Calculated properties

BaCu₂BiSb [No. 59] was studied in PET-OMat-S (machine-learned potential), where its volume equals 25.1 Å³/atom.

Sc₂Pd₄ZnIn [No. 12] (C2/m order) was studied in PET-OMAD-S (machine-learned potential), where its bulk modulus equals 128 GPa.

Within DFT (PBEsol), LiNbO₂ [No. 194] (+1.5% uniaxial strain along [1-100]) is found to have a volume of 9.5 Å³/atom. Experimentally, unstrained LiNbO2 (P63/mmc) has a volume of 9.66 Å³/atom (diffraction).

Within BEEF-vdW, V₃PdN [No. 221] is found to have a volume of 12.3 Å³/atom.

Pb5SnS5Te [P3m1] (-0.5% biaxial strain in the (0001) plane) was studied in r2SCAN+rVV10, where its strain normal to the (0001) plane equals 0.541 %.

Gd2S3-type Sc₂O₃ [No. 62] was studied in PET-MAD-S 1.6 (machine-learned potential), where its volume equals 10.4 Å³/atom. In the lab, Sc2O3 (Ia-3) shows a volume of 11.89 Å³/atom (296 K, diffraction).

Within TASK, Ni3Co3Ga2 [Pmmm] is found to have a magnetic moment of 0.70 μB/atom.

Within DFT (PBEsol), CrRu₅ [No. 189] is found to have a calculated band gap of 0.00 eV.

Cu₂SiSe₃ [No. 9] was studied in r2SCAN meta-GGA, where its electron effective mass equals 0.12 m_e.

Within PET-OMat-S (machine-learned potential), In2Au4SbAs [I4/mmm] is found to have a bulk modulus of 68 GPa.

MgAl₂Nb₆C₃ [No. 9] was studied in DFT (PBEsol), where its density of states within about 0.4 eV of the Fermi level equals 0.388 states/eV per atom and its energy relative to the Cm order with 67% unlike pairs equals 0.073 meV/atom.

Within r2SCAN+rVV10, Ta2Mo5 [C2/m] is found to have a formation energy of -0.15 eV/atom.

Within r2SCAN meta-GGA, Ti4Co3IrP4 [P-43m] (remark: doubtful: two programs disagree under PBEsol) is found to have an extinction coefficient at 589 nm of 0.233.

In3Al2P2N2As [Pm] was studied in SG4, where its formation energy equals -0.14 eV/atom.

Ce₂Ir₃PdSi₄ [No. 115] was studied in DFT (PBEsol), where its spin polarisation near the Fermi level equals 11.67 % and its largest spin moment on one atom equals 0.278 μB.

CaCu5-type LaNi5 [P6/mmm] was studied in DFT (PBEsol), where its density equals 8.753 g/cm³, its mean distance to the nearest neighbour equals 2.489 Å, its lattice constant a equals 4.916 Å, its lattice constant c equals 3.919 Å and its mean distance from the La site to its 18 nearest neighbours equals 3.042 Å. In experiments on LaNi5 (P6/mmm), the density is 8.3 g/cm³ (298 K, as-cast) and a = 5.015, c = 3.987 Å (CaCu5 type).

Within r2SCAN meta-GGA, Ti₄CuAl [No. 123] is found to have a volume of 16.0 Å³/atom.

Within HSE06 hybrid DFT, CaCdPH [No. 186] (+2% biaxial strain in the (0001) plane, other dimensions held) is found to have a calculated band gap of 1.97 eV.

Within DFT (PBEsol), CaMgPd₂Si₂ [No. 164] is found to have a volume of 17.8 Å³/atom.

Within HSE06 hybrid DFT, Hg₂Cd₆S₇Se [No. 156] is found to have a calculated smallest direct gap of 1.304 eV.

Within SevenNet-l3i5 (machine-learned potential), LaZrSbO₆ [No. 149] is found to have a lowest optical phonon at the zone centre (negative if imaginary) of 90.01 cm⁻¹.

Ge₆SnSe₈ [No. 148] was studied in LAK, where its calculated band gap equals 0.64 eV.

TaWMoN₃ [No. 146] (+1.5% uniaxial strain along [0001]) was studied in OFR2, where its density of states within about 0.4 eV of the Fermi level equals 0.435 states/eV per atom.

Within DFT (PBEsol), Y4IrNi3 [I4/mmm] is found to have a bulk modulus of 105 GPa.

Al3Ga3S6TeSe2 [Cm] (+3% biaxial strain in the (001) plane, other dimensions held) was studied in r2SCAN meta-GGA, where its electron effective mass equals 0.30 m_e.

Rh (-2% biaxial strain in the (110) plane) was studied in r2SCAN meta-GGA, where its volume equals 13.4 Å³/atom. As measured, unstrained Rh (Fm-3m) has a volume of 13.75 Å³/atom (diffraction).

SiGe₂C [No. 156] was studied in HSE06 hybrid DFT, where its density of states within about 0.2 eV of the Fermi level equals 0.162 states/eV per atom.

Within DFT (PBEsol), V₃Mn₅Co₃Zn [No. 156] is found to have a density of 8.224 g/cm³, a mean distance to the nearest neighbour of 2.370 Å, a lattice constant a of 4.583 Å, a lattice constant c of 7.433 Å and a mean distance from the V site to its 16 nearest neighbours of 2.706 Å.

ZrPtSi₃ [No. 10] was studied in PET-OMat-S (machine-learned potential), where its shear modulus (Hill average) equals 62.76 GPa, its Young's modulus (Hill average) equals 164.3 GPa, its Poisson's ratio (Hill average) equals 0.309, its longitudinal speed of sound in a polycrystal equals 5.570 km/s, its transverse speed of sound in a polycrystal equals 2.927 km/s and its elastic Debye temperature equals 380.5 K.

Within HSE06 hybrid DFT, Na₂CdBr₄ [No. 65] (-1.5% uniaxial strain along [001]) is found to have a lattice constant a of 8.594 Å, a lattice constant b of 11.99 Å, a lattice constant c of 4.066 Å, a density of 3.791 g/cm³, a mean distance to the nearest neighbour of 2.849 Å and a shortest distance from Cd to its first shell of neighbours of 2.801 Å.

Fe₂CoPd₃ [No. 10] was studied in EAM (force field) (remark: without LO-TO splitting), where its highest zone-center phonon equals 250 cm-1.

Within r2SCAN meta-GGA, IrRhZnGa [No. 216] (remark: without LO-TO splitting) is found to have a highest zone-center phonon of 215 cm-1.